DFT results

With r²SCAN, we obtain for BaTb2O4 in Pnma, #62 a mean atoms-in-molecules (AIM) basin volume for Ba of 22.4 Å^3, a mean atoms-in-molecules (AIM) basin volume for Tb of 14.1 Å^3 and a mean atoms-in-molecules (AIM) basin volume for O of 15.0 Å^3. With r²SCAN, we obtain for SrAgAl3 in I4mm, #107 a stiffness coefficient c11 of 119 GPa, a stiffness coefficient c12 of 18.8 GPa, a stiffness coefficient c13 of 50.2 GPa, a stiffness coefficient c33 of 99.2 GPa, a stiffness coefficient c44 of 43.2 GPa and a stiffness coefficient c66 of 37.6 GPa. Calculations on CsRbOsF6 in P312 with r²SCAN shifted to the HSE06 gap yield a n∞ of 1.45, an electronic dielectric constant of 2.09, a refractive index n (λ = 589 nm) of 1.46, an optical birefringence (λ → ∞) of 0.012, a 589 nm birefringence of 0.012 and a direct absorption onset at α = 1 μm⁻¹ of 6.75 eV. With r²SCAN, we obtain for MoO3 (molybdic oxide) in P6/mmm, #191 a stiffness coefficient c11 of 369 GPa, a stiffness coefficient c12 of 85.7 GPa, a stiffness coefficient c13 of 36.7 GPa, a stiffness coefficient c33 of 544 GPa and a stiffness coefficient c44 of 59.6 GPa. Calculations on Na2Tl2PtO6 in C2/m, #12 with r²SCAN shifted to the HSE06 gap yield a n∞ of 2.26, an electronic dielectric constant of 5.09, a refractive index n (λ = 589 nm) of 2.40, an optical birefringence (λ → ∞) of 0.372, a 589 nm birefringence of 0.474 and a direct absorption onset at α = 1 μm⁻¹ of 2.88 eV. With HSE06, we obtain for CoV3O8 in Iba2, #45 a calculated minimum direct band gap of 3.00 eV. With r²SCAN, we obtain for Ag2TcF6 in P4_2/mnm, #136 an electron effective mass in the ab plane of 7.5 m_0 and an effective mass of electrons along the crystallographic c axis of 2.7 m_0. With r²SCAN shifted to the HSE06 gap, we obtain for SrEuCu2S2F2 in P4mm, #99 a calculated offset of the absorption onset above the band gap of 0.48 eV, a direct absorption onset at α = 10 μm⁻¹ of 3.18 eV, an α_dir(589 nm) of 0.00 per μm and an ideal solar cell efficiency for a 0.5 μm thick absorber with direct absorption only of 9.3 %. Calculations on RbSrCl3 in Pnma, #62 with r²SCAN+rVV10 yield a density of states effective mass for electrons of 0.42 m_0, an effective density of states in the conduction band at 300 K of 6.9e+18 cm⁻³, an energy separation to the next conduction band of 0.86 eV, a hole effective mass mh* of 14 m_0, a mh* (DOS) of 12 m_0 and a 300 K effective density of valence-band states NV of 1.1e+21 cm⁻³. With r²SCAN, we obtain for FePt (iron platinum) in C2/m, #12 a modulus of rigidity of 61.2 GPa, a tensile modulus of 167 GPa, a Poisson's ratio σ of 0.36, a crystal density of 14.9 g/cm^3, a bulk modulus of 195 GPa and a universal anisotropy factor AU of 2.4. Experiment gives FePt (L1_0 tetragonal, P4/mmm) a bulk modulus of 231 GPa (300 K, high-pressure synchrotron powder XRD). Experiment gives FePt (P4/mmm) a shear modulus of 90.5 GPa (293 K, electromagnetic acoustic resonance), a Young's modulus of 237.2 GPa (293 K, electromagnetic acoustic resonance) and a Poisson's ratio of 0.31 (293 K, electromagnetic acoustic resonance). Experiment gives FePt (P4/mmm) a density of 15.5 g/cm³ (equiatomic permanent-magnet alloy). Calculations on TiPd2Cu in Pmmn, #59 with r²SCAN yield an absolute value of the nuclear quadrupole coupling constant of palladium of 47.0 MHz, a highest zero-field quadrupole resonance frequency of the Pd nuclei of 13.5 MHz, a Vzz(Cu) of 4.13 ×10²¹ V/m², a Cu-site field-gradient asymmetry parameter of 0.27, an absolute value of the nuclear quadrupole coupling constant of copper of 22.0 MHz and a highest zero-field quadrupole resonance frequency of the Cu nuclei of 11.1 MHz. Calculations on La2AgAuSi2 in P-6m2 with r²SCAN yield a plasma frequency of 1.92 eV, an rms band velocity at the Fermi level of 3.36 ×10⁵ m/s, a product of electrical resistivity ρ and carrier mean free path λ of 57.8 ×10⁻¹⁶ Ω m², a plasma frequency along the direction where it is lowest of 0.95 eV, a max. plasma freq. of 2.25 eV and a ρλ product along the best axis of 43.2 ×10⁻¹⁶ Ω m². With r²SCAN, we obtain for Cu2ZnGa in Pmmn, #59 a L* value of 79, a color coordinate a* of -5, a yellowness (b*) of -7 and a chroma C* of 9. Calculations on Dy2CuB8O16 in P2_1/c, #14 with r²SCAN yield a hole effective mass along b of 4.6 m_0 and a hole eff. mass (c direction) of 13 m_0. With r²SCAN, we obtain for Mg12InGa6 in R-3 an ε2^inter(0.5 eV) of 210, an ε2^inter(0.75 eV) of 111, an ε2^inter(1 eV) of 87, an ε2^inter(1.25 eV) of 61, an ε2^inter(1.5 eV) of 47 and an ε2^inter(2 eV) of 22. With r²SCAN, we obtain for Y2Si9B36C in Cm, #8 an average Bader charge of Y of 1.90 e, an average Bader charge of Si of 1.15 e, an average Bader charge of B of -0.32 e and an average Bader charge of C of -2.49 e. With r²SCAN+rVV10 shifted to the HSE06 gap, we obtain for C14H15BrN2O2 in C2, #5 a n∞ of 1.76, an electronic dielectric constant of 3.09, a refractive index n (λ = 589 nm) of 1.81, an optical birefringence (λ → ∞) of 0.214, a 589 nm birefringence of 0.249 and an Abbe value of 20. With r²SCAN+SOC, we obtain for Ba2YV3O11 in P2_1/c, #14 a valence-band spin-splitting energy of 0.00 meV, a valence-band spin-splitting coefficient α of 0.00 eV Å, a conduction band spin-splitting energy of 0.00 meV and a spin-splitting strength α in the conduction band of 0.00 eV Å. With r²SCAN, we obtain for YFeB2 in Pnma a modulus of rigidity of 113 GPa, a tensile modulus of 265 GPa, a Poisson's ratio σ of 0.17, a crystal density of 5.84 g/cm^3, a bulk modulus of 133 GPa and a universal anisotropy factor AU of 0.20. With r²SCAN+rVV10, we obtain for GdBr3·6H2O in P2/c a Vzz(Gd) of -11.8 ×10²¹ V/m², a Gd-site field-gradient asymmetry parameter of 0.62, an absolute value of the nuclear quadrupole coupling constant of gadolinium of 361 MHz and a highest zero-field quadrupole resonance frequency of the Gd nuclei of 192 MHz. Calculations on LaIr2SnP in P4/nmm, #129 with r²SCAN yield a ratio of absorption cross-section to particle volume for a small sphere suspended in water at wavelengths of 400 to 700 nm of 14 μm²/μm³ and a ratio of absorption cross-section to particle volume for a small sphere suspended in water at wavelengths of 700 to 1350 nm of 6.9 μm²/μm³. With r²SCAN, we obtain for GdCu2ScO4 in P-3m1, #164 a mean atomic volume of 14.4 Å^3/atom. With r²SCAN, we obtain for Ni5Si in Amm2, #38 an enthalpy of formation of -0.18 eV/atom. Calculations on Zr2NiRh5 in Pbam, #55 with r²SCAN yield an enthalpy of formation of -0.69 eV/atom.